MACE-MPA-0 (machine-learned potential) run on Lu4ScGaAl2O12 (R3) finished: shear modulus (Hill average) = 81.01 GPa, Young's modulus (Hill average) = 211.2 GPa, elastic constant C11 = 313.6 GPa, elastic constant C12 = 147.3 GPa, elastic constant C13 = 113.5 GPa, elastic constant C33 = 252.6 GPa
GFN1-xTB (tight binding) run on Al₂In₅P₆As (Imm2) finished: shear modulus (Hill average) = 24.40 GPa, Young's modulus (Hill average) = 65.35 GPa
MACE-MPA-0 (machine-learned potential) run on CuZn₂CdMg₂O₆ (Cm) finished: shear modulus (Hill average) = 31.97 GPa, Young's modulus (Hill average) = 87.70 GPa, highest zone-centre vibration of the computed cell = 530.2 cm⁻¹, energy of mixing from Mg2CdZn3O6 and Mg2CdCu3O6 in the Cm structure = 5.065 meV/atom, Poisson's ratio (Hill average) = 0.372, longitudinal speed of sound in a polycrystal = 5.696 km/s
PET-OMat-S (machine-learned potential) run on Sn₂Cu₅Ag (Pmm2) finished: shear modulus (Hill average) = 30.81 GPa, Young's modulus (Hill average) = 83.65 GPa, Poisson's ratio (Hill average) = 0.357
DFT-PBE run on cubic perovskite caesium calcium fluoride finished: shear modulus (Hill average) = 26.70 GPa, Young's modulus (Hill average) = 67.33 GPa, elastic constant C11 = 92.32 GPa, elastic constant C12 = 24.24 GPa, elastic constant C44 = 22.68 GPa [measured: shear modulus = 30.6 GPa (Voigt average of measured elastic constants), C11 = 102 GPa, C12 = 25.3 GPa, C44 = 25.5 GPa]
PET-MAD-S 1.6 (machine-learned potential) run on NbTa₂C₃ (Immm) finished: shear modulus (Hill average) = 137.8 GPa, Young's modulus (Hill average) = 347.9 GPa
MACE-MPA-0 (machine-learned potential) run on AlRu₂Ta (P4/mmm) finished: shear modulus (Hill average) = 132.0 GPa, Young's modulus (Hill average) = 340.2 GPa, elastic constant C11 = 448.9 GPa, elastic constant C12 = 174.1 GPa, elastic constant C13 = 168.5 GPa, elastic constant C33 = 495.9 GPa
DFT-PBE run on Sc2AsPO8 (I-4m2) finished: shear modulus (Hill average) = 69.58 GPa, Young's modulus (Hill average) = 179.5 GPa, highest zone-centre vibration of the computed cell = 1011 cm⁻¹, energy of mixing from ScPO4 and ScAsO4 in the I41/amd structure = 4.858 meV/atom, Poisson's ratio (Hill average) = 0.290, longitudinal speed of sound in a polycrystal = 7.725 km/s
PET-OMat-S (machine-learned potential) run on AlGa₅N₆ (R3) finished: shear modulus (Hill average) = 114.9 GPa, Young's modulus (Hill average) = 281.7 GPa, elastic constant C11 = 336.9 GPa, elastic constant C12 = 105.9 GPa, elastic constant C13 = 73.04 GPa, elastic constant C33 = 366.5 GPa
PET-OMat-S (machine-learned potential) run on CoCu2 (P-3m1) finished: shear modulus (Hill average) = 62.18 GPa, Young's modulus (Hill average) = 164.7 GPa, elastic constant C11 = 273.6 GPa, elastic constant C12 = 123.1 GPa, elastic constant C13 = 86.14 GPa, elastic constant C33 = 274.2 GPa
MACE-MPA-0 (machine-learned potential) run on NbTa (Pm-3m) finished: shear modulus (Hill average) = 20.13 GPa, Young's modulus (Hill average) = 58.16 GPa, energy of mixing from Nb and Ta in the Im-3m structure = -3.788 meV/atom, Poisson's ratio (Hill average) = 0.444, longitudinal speed of sound in a polycrystal = 4.016 km/s, transverse speed of sound in a polycrystal = 1.272 km/s
MACE-MPA-0 (machine-learned potential) run on Ga₆Al₂CaBa (C222) finished: shear modulus (Hill average) = 21.74 GPa, Young's modulus (Hill average) = 55.88 GPa, highest zone-centre vibration of the computed cell = 233.4 cm⁻¹, energy of mixing from BaCaAl8 and BaCaGa8 in the Cmmm structure = -14.64 meV/atom
SevenNet-0 (machine-learned potential) run on InTiO₃ (R3c) finished: shear modulus (Hill average) = 49.33 GPa, Young's modulus (Hill average) = 131.0 GPa, highest zone-centre vibration of the computed cell = 521.1 cm⁻¹
DFT-PBEsol run on ZnHg₃MgTe₅ (Imm2) finished: shear modulus (Hill average) = 14.42 GPa, Young's modulus (Hill average) = 38.80 GPa, Poisson's ratio (Hill average) = 0.345, longitudinal speed of sound in a polycrystal = 3.019 km/s, transverse speed of sound in a polycrystal = 1.467 km/s, elastic Debye temperature = 153.1 K
MACE-MPA-0 (machine-learned potential) run on Nb₃TaGa₄O₁₆ (I-42m) finished: shear modulus (Hill average) = 49.84 GPa, Young's modulus (Hill average) = 136.0 GPa, highest zone-centre vibration of the computed cell = 879.1 cm⁻¹, energy of mixing from GaNbO4 and GaTaO4 in the I-4m2 structure = 0.193 meV/atom
MACE-MPA-0 (machine-learned potential) run on Hf4TaC5 (I4/m) finished: shear modulus (Hill average) = 221.2 GPa, Young's modulus (Hill average) = 535.0 GPa, elastic constant C11 = 612.8 GPa, elastic constant C12 = 157.3 GPa, elastic constant C13 = 149.2 GPa, elastic constant C33 = 621.9 GPa
SevenNet-l3i5 (machine-learned potential) run on AgCdIn (Fmmm) finished: shear modulus (Hill average) = 6.85 GPa, Young's modulus (Hill average) = 19.56 GPa, Poisson's ratio (Hill average) = 0.427, longitudinal speed of sound in a polycrystal = 2.555 km/s, transverse speed of sound in a polycrystal = 0.912 km/s, elastic Debye temperature = 109.2 K
PET-OMAD-S (machine-learned potential) run on Cd8SeSTe6 (Cm) finished: shear modulus (Hill average) = 13.45 GPa, Young's modulus (Hill average) = 36.54 GPa, highest zone-centre vibration of the computed cell = 250.2 cm⁻¹, energy of mixing from Cd4SeTe3 and Cd4STe3 in the Pm structure = 0.130 meV/atom, Poisson's ratio (Hill average) = 0.358, longitudinal speed of sound in a polycrystal = 3.258 km/s
SevenNet-0 (machine-learned potential) run on NiPt₃Fe₂ (P2/m) finished: shear modulus (Hill average) = 50.98 GPa, Young's modulus (Hill average) = 139.2 GPa, Poisson's ratio (Hill average) = 0.365, longitudinal speed of sound in a polycrystal = 3.972 km/s, transverse speed of sound in a polycrystal = 1.831 km/s, elastic Debye temperature = 256.3 K
PET-OMat-S (machine-learned potential) run on AuCu2AsSe2S2 (Cmm2) finished: shear modulus (Hill average) = 11.48 GPa, Young's modulus (Hill average) = 32.45 GPa, highest zone-centre vibration of the computed cell = 276.6 cm⁻¹, energy of mixing from AuCu2AsS4 and AuCu2AsSe4 in the P-42m structure = 5.789 meV/atom
PET-MAD-S 1.6 (machine-learned potential) run on GaInAl₂N₄ (Pm) finished: shear modulus (Hill average) = 102.3 GPa, Young's modulus (Hill average) = 259.2 GPa, energy of mixing from In3GaN4 and Al3GaN4 in the Pm structure = 35.68 meV/atom, Poisson's ratio (Hill average) = 0.267, Vickers hardness (empirical estimate) = 15.44 GPa, longitudinal speed of sound in a polycrystal = 7.890 km/s
MACE-MPA-0 (machine-learned potential) run on NiRu3GeSi (Pmn21) finished: shear modulus (Hill average) = 75.72 GPa, Young's modulus (Hill average) = 205.3 GPa, highest zone-centre vibration of the computed cell = 313.0 cm⁻¹, energy of mixing from Ni4GeSi and Ru4GeSi in the Pmn21 structure = 6.738 meV/atom
MACE-MPA-0+D3(BJ) (machine-learned potential) run on Sb₂Se₂S (Pnma) finished: shear modulus (Hill average) = 12.54 GPa, Young's modulus (Hill average) = 32.34 GPa, highest zone-centre vibration of the computed cell = 248.2 cm⁻¹, energy of mixing from Sb2Se3 and Sb2S3 in the Pnma structure = 9.793 meV/atom, Poisson's ratio (Hill average) = 0.290
PET-OMAD-S (machine-learned potential) run on WTa₄C₅ (I4/m) finished: shear modulus (Hill average) = 148.3 GPa, Young's modulus (Hill average) = 385.1 GPa, elastic constant C11 = 603.2 GPa, elastic constant C12 = 204.3 GPa, elastic constant C13 = 144.5 GPa, elastic constant C33 = 666.4 GPa